| Compound | Symmetry | Case | observed | Method | Computed band gap [eV] |
|---|---|---|---|---|---|
| SnSSe | No. 156 | freestanding sheet, number of layers: 3 | SnSSe (alloy, P-3m1): band gap = 1.59 eV (nanostructure, diffuse reflectance) | HSEsol | 1.3 |
| magnesium zinc tin oxide (MgZnSnO₄) | No. 74 | - | - | HSE06@PBE | 2.8 |
| HfO2 | P42/nmc | (100) surface, 8.8 Å film | bulk HfO2 (phase not stated): band gap = 5.6 eV | HSE06@PBE | 4.9 |
| AlGaAs2 | Cm | (010) surface, 6.0 Å film | - | rSCAN | 1.1 |
| In₂Ga₃As₃Sb₂ | No. 8 | - | - | PBE+D2 | 0.0 |
| (010) orthorhombic BaCl₂ surface | No. 62 | 4.7-Å-thick slab | - | PBE | 5.7 |
| TiSnO4 | Cmmm | - | - | PBE | 1.6 |
| BaGeF₆ | No. 166 | - | - | HSE06@PBE | 7.9 |
| vanadium niobium oxide (VNbO₄) | No. 119 | (100) face, 7.7-Å-thick slab | - | LDA+U | 0.7 |
| (110) zinc-blende ZnO surface | - | 8.0-Å-thick slab | bulk ZnO (zinc blende, F-43m): band gap = 3.27 eV | PBE0@PBE | 3.6 |
| (112̄0) ordered In₀.₅Ga₀.₅Sb surface | No. 156 | 8.9-Å-thick slab | bulk In0.5Ga0.5Sb (alloy, F-43m): band gap = 0.43 eV | PBEsol | 0.9 |
| CdZrS3 | R-3c | - | - | LDA | 0.9 |
| L12 TiPt₃ | No. 221 | - | - | optB88-vdW | 0.0 |
| (112̄0) w-InN surface | - | 9.0-Å-thick slab | bulk InN (P63mc): band gap = 0.7 eV (300 K, direct) | HSE06 | 1.1 |
| ordered In₀.₅Al₀.₅Sb | No. 156 | - | - | HSE06@PBE | 1.0 |
| La2O2Se | P-3m1 | (11-20) surface, 6.1 Å film | - | PBE+D3(BJ) | 1.9 |
| (112̄0) 4H-ZnS surface | - | 7.6-Å-thick slab | bulk ZnS (4H, P63mc): band gap = 3.85 eV | LDA | 2.6 |
| ordered In₀.₂₅Al₀.₇₅As | No. 9 | - | - | HSE06 | 2.1 |
| ferroelectric LiNbO₃ | - | - | band gap = 4.0 eV (trigonal) | HSE06@PBE | 5.5 |
| α-cristobalite GeO2 | P41212 | - | GeO2 (rutile, P42/mnm): band gap = 4.6 eV (single crystal, spectroscopic ellipsometry) | HSE03 | 4.8 |
| ScNbP2Br2 | Pm | sheet, 2 layers | - | GLLB-SC | 1.6 |
| (010) In₂Ga₂P₃Bi surface | No. 8 | 10.2-Å-thick slab | - | r2SCAN | 0.9 |
| MgO | Fm-3m | - | band gap = 7.8 eV | HSE06 | 6.2 |
| ZnGeN₂ | No. 14 | - | ZnGeN2 (Pna21): band gap = 3.2 eV | RPBE | 1.8 |